DFT results

Task: estimate the optB88-vdW result for TiTeSe4 in C2/m.
Answer: formation energy -0.5 eV per atom

Q: What does r2SCAN give for KGaS3 in Cmc21?
A: The formation energy is -0.5 eV per atom.

Q: What does SevenNet-l3i5 (machine-learned potential) give for SrBiO3 in R-3?
A: The formation energy is -1.8 eV per atom.

Task: estimate the PBEsol result for NaGeSb in P3m1.
Answer: formation energy -0.2 eV per atom

Task: estimate the WC result for Rh3Sn in I4/mmm.
Answer: formation energy -0.3 eV per atom

Q: What does HSE06 give for PbCd4S3Se2 in C2/m (remark: doubtful: it includes the strain energy of another functional's geometry)?
A: The formation energy is -0.6 eV per atom.

Q: What does r2SCAN give for CdAlBiTe in R3m?
A: The formation energy is -0.3 eV per atom.

Task: estimate the PBEsol result for TaMoPt2Al4 in Pmmm.
Answer: formation energy -0.5 eV per atom

Q: What does HSE06 give for In2Al5P3As4 in R3m (remark: doubtful: it includes the strain energy of another functional's geometry)?
A: The formation energy is -0.6 eV per atom.

Task: estimate the BEEF-vdW result for BaRhAg2 in R-3m.
Answer: formation energy -0.1 eV per atom

Task: estimate the HSE06 result for Hg2Ge2N3As in C2.
Answer: formation energy 0.4 eV per atom

Task: estimate the r2SCAN-L result for Cd3Se2Te in P3m1.
Answer: formation energy -0.6 eV per atom

Q: What does BEEF-vdW give for SnBeSeTe in P63mc?
A: The formation energy is -0.3 eV per atom.

Q: What does LDA give for ordered In0.25Ga0.75P0.25As0.75 in Amm2 (remark: doubtful: it includes the strain energy of another functional's geometry)?
A: The formation energy is -0.3 eV per atom.

Task: estimate the BEEF-vdW result for ZrAl in P4/mmm.
Answer: formation energy -0.4 eV per atom
Experiment gives ZrAl (Cmcm) a formation enthalpy of -106 kJ/mol, or -0.5493 eV/atom (Knudsen effusion).

Q: What does PET-MAD-S 1.6 (machine-learned potential) give for ordered K0.2Na0.8Br in R-3m?
A: The formation energy is -1.9 eV per atom.

Task: estimate the MACE-MPA-0 (machine-learned potential) result for BaPdAgGa in R3m.
Answer: formation energy -0.5 eV per atom

Task: estimate the SCAN result for Ni2CuIn in P4/mmm.
Answer: formation energy 0.0 eV per atom

Task: estimate the GAM result for cubic CsVF3.
Answer: formation energy -2.7 eV per atom

Q: What does PBEsol give for V2ZnPd5 in I4/mmm?
A: The formation energy is -0.2 eV per atom.

Q: What does r2SCAN give for In3Al2P5 in I-4m2?
A: The formation energy is -0.5 eV per atom.

Task: estimate the HSE06 result for Pt4NbV3 in I4/mmm.
Answer: formation energy -0.7 eV per atom

Q: What does RPA@r2SCAN give for Rb2NaAsF6 in Fm-3m?
A: The formation energy is -2.6 eV per atom.

Q: What does RPA@r2SCAN give for HfTiWPd in P4mm?
A: The formation energy is -0.3 eV per atom.

Q: What does optB86b-vdW give for Ca2LaTaO6 in P21/c (remark: doubtful: it includes the strain energy of another functional's geometry)?
A: The formation energy is -3.4 eV per atom.

Q: What does PBEsol give for ordered CuZn0.5Cd0.5VO4 in C2/m?
A: The formation energy is -1.7 eV per atom.

Task: estimate the rVV10 result for Re2S3Se in Pm.
Answer: formation energy -0.4 eV per atom

Task: estimate the MACE-MPA-0 (machine-learned potential) result for Cu4S3O in I-42m.
Answer: formation energy -0.2 eV per atom

Q: What does LDA give for LiAgIn2Se3Te in P1 (remark: doubtful: it includes the strain energy of another functional's geometry)?
A: The formation energy is -0.5 eV per atom.

Q: What does r2SCAN give for Sr3PbS4 in P4/mmm?
A: The formation energy is -2.0 eV per atom.

Q: What does r2SCAN give for ScPdCu in Cmcm?
A: The formation energy is -0.6 eV per atom.

Task: estimate the rev-vdW-DF2 result for ordered In0.5Ga0.5S0.5Se0.5 in Cm.
Answer: formation energy -0.5 eV per atom